First-principles data

| Formula | Symmetry | Case | Method | Remark | Result | experiment |
|---|---|---|---|---|---|---|
| SnGeSi | Imm2 | - | PBEsol | - | E_form 0.09 eV/atom | - |
| IrMn | C2/m | +1.5% biaxial strain in the (001) plane | PBEsol | - | lattice constant a 4.682 angstrom; b lattice parameter 2.723 angstrom; unit-cell edge length c 4.461 angstrom; crystal density 15.40 g cm⁻³; nearest-neighbor distance averaged over all atoms 2.608 angstrom; d_min(Ir–first shell) 2.608 angstrom | - |
| MgCdSn2As4 | I-4 | - | PET-OMat-S+D3(BJ) (machine-learned potential) | - | polycrystalline shear modulus in the Voigt-Reuss-Hill approximation 20.70 GPa; Young's modulus (Voigt–Reuss–Hill average) 54.69 GPa; stiffness matrix element C11 67.50 GPa; stiffness matrix element C12 43.22 GPa; stiffness matrix element C13 42.59 GPa; stiffness matrix element C33 67.05 GPa | - |
| NbCr2RuCN | Pm | - | r²SCAN | - | electronic density of states near the Fermi level (within about 0.4 eV) 0.618 states/eV per atom | - |
| Sn2ZnSeTe2 | P3m1 | - | PET-OMat-S (machine-learned potential) | - | lowest zone-center optical phonon frequency (negative if imaginary) 11.62 cm^-1 | - |
| L10 PtZn | P4/mmm | - | PBE | - | stiffness matrix element C13 148.9 GPa; stiffness matrix element C33 211.4 GPa; stiffness matrix element C44 76.90 GPa; intraband plasma frequency ω_p (isotropic average) 7.289 eV; ab-plane unscreened plasma frequency 6.580 eV; c-axis Drude plasma frequency 8.531 eV | - |
| Ni4InBi | P-6m2 | - | SCAN | doubtful: it includes the strain energy of another functional's geometry | E_form 0.16 eV/atom | - |
| GeSb2Se4 | R3m | - | PET-OMAD-S (machine-learned potential) | doubtful: it includes the strain energy of another functional's geometry | total-energy difference E − E_I-4m2 -72.81 meV per atom | - |
| InOCl | - | ultrathin sheet, -1.2% biaxial strain in its plane | HSE06 | - | electron affinity (EA) 4.61 eV | - |
| MoFeCuIn | P4mm | - | WC | - | net magnetic moment μ 0.53 μB/atom | - |
| KNbS3 | R3m | - | LDA | - | stiffness matrix element C44 14.43 GPa; Poisson's ratio (Voigt–Reuss–Hill average) 0.355; longitudinal wave velocity of the polycrystalline aggregate 5.340 km/s; speed of sound (shear waves, polycrystal) 2.529 km/s; Debye temperature from elastic constants 301.1 K | - |
| MoSeTe | - | sheet | PBE | - | calculated direct gap E_g,dir 1.275 eV | - |
| ilmenite NaSbO3 | R-3 | +2.4% biaxial strain in the (0001) plane, other dimensions held | revPBE | - | total energy per atom referenced to zero strain 12.31 meV per atom; avg. in-plane stress (+ = tension) 5.378 GPa | - |
| Ga2AlAs3 | P3m1 | - | PBEsol | - | bulk elastic modulus 70 GPa | - |
| PrBiTe2Cl2 | P4mm | +0.5% uniaxial strain along [110] | PBE+D3(BJ) | doubtful: the cells may be in different spin or electronic states, so their differences needn't come from the stated change | total energy per atom referenced to zero strain -20.35 meV per atom; tension-positive uniaxial stress 0.515 GPa | - |
| Na2CoGeO4 | Pmn21 | no spin | WC | - | calculated energy gap 0.00 eV | - |
| FeCo2Ni4Au | Pmm2 | -2% biaxial strain in the (100) plane | PBE | - | calculated energy gap 0.00 eV | - |
| H2MnO2 | - | ultrathin sheet | PW91 | - | electron affinity (EA) 1.18 eV | - |
| TaNbO5 | P2/m | +1% biaxial strain in the (100) plane | r²SCAN | doubtful | electron effective mass m* 0.69 mₑ | - |
| Co3Pd | P-6m2 | - | EAM (force field) | - | lowest zone-center optical phonon frequency (negative if imaginary) 77.45 cm^-1 | - |
| InTe | C2/m | - | SevenNet-0+D3(BJ) (machine-learned potential) | doubtful: it relaxed to a cell whose proportions differ from the given one's by over 8% | mean atomic volume 29.3 Å^3/atom | InTe (Fm-3m): volume = 29.22 Å³/atom (diffraction) |
| MnFeNi2 | Pmmm | - | WC | not the ground state | electronic density of states near the Fermi level (within about 0.2 eV) 1.242 states/eV per atom; mean Fermi speed 2.242 10⁵ m/s; spin polarisation in the vicinity of the Fermi level 40.08 %; maximum atom-resolved spin moment 2.256 μB | - |
| LiCaGaAs2 | P3m1 | -3.6% biaxial strain in the (0001) plane | PBEsol | - | lattice constant a 4.008 angstrom; unit-cell edge length c 7.090 angstrom; crystal density 4.488 g cm⁻³; nearest-neighbor distance averaged over all atoms 2.529 angstrom; d_min(Ca–first shell) 2.830 angstrom; distance from Ca to its farthest first-shell neighbor 3.337 angstrom | - |
| PbAg2O2 | I41/amd | - | PBEsol | - | lowest zone-center optical phonon frequency (negative if imaginary) -202.8 cm^-1 | - |
| MgCdIn4S8 | F-43m | - | PET-OMAD-S (machine-learned potential) | - | longitudinal wave velocity of the polycrystalline aggregate 4.668 km/s; speed of sound (shear waves, polycrystal) 2.223 km/s; Debye temperature from elastic constants 263.5 K | - |
| Ga3InSb4 | Cm | - | MACE-MPA-0 (machine-learned potential) | without LO-TO splitting | highest Γ-point phonon frequency 199 cm^-1 | - |
| ScCu2 | I4/mmm | - | PBEsol | - | lowest zone-center optical phonon frequency (negative if imaginary) 164.4 cm^-1 | - |
| Fe13Co3 | P4/mmm | -3% biaxial strain in the (001) plane | SevenNet-0 (machine-learned potential) | - | mean atomic volume 11.6 Å^3/atom | - |
| In2GaAlO6 | Cm | -3% biaxial strain in the (001) plane, other dimensions held | HSE06@PBE | - | calculated energy gap 3.52 eV | - |
| BaCaNb2O6 | P4/mmm | - | SevenNet-0 (machine-learned potential) | - | E_form -2.75 eV/atom | - |
| GeBiSb3Te7 | P3m1 | - | rVV10 | doubtful: the gap is so narrow that the bands may be inverted | electron effective mass m* 0.10 mₑ | - |
| TiTaSi2 | R-3m | +1% biaxial strain in the (0001) plane | PBE | - | perpendicular strain ε_⊥ along the (0001) normal -1.521 % | - |